Rb2N2F (C2/m) by HSE06 → V/N 22.2 Å3/atom
platinum ditelluride (No. 227) by r²SCAN → V/N 29.6 Å3/atom [observed: PtTe2 (P-3m1): volume = 24.43 Å³/atom (diffraction)]
BiNbO4 (Cm) by r²SCAN → V/N 15.5 Å3/atom [observed: BiNbO4 (P-1): volume = 13.55 Å³/atom (diffraction)]
HgZn<sub>3</sub>STe<sub>3</sub> (No. 156) by Stillinger-Weber (force field) → V/N 27.1 Å3/atom
AlScIn<sub>2</sub>N<sub>4</sub> (No. 65) by TM → V/N 11.4 Å3/atom
bismuth oxytelluride (No. 139) by HISS → V/N 19.9 Å3/atom
SrAg5 (P6/mmm), +3% biaxial strain in the (11-20) plane by HSE06 → V/N 23.0 Å3/atom [observed: unstrained SrAg5 (P6/mmm): volume = 21.47 Å³/atom (diffraction)]
SrCaMgTeO<sub>6</sub> (No. 8) by PBEsol → V/N 12.1 Å3/atom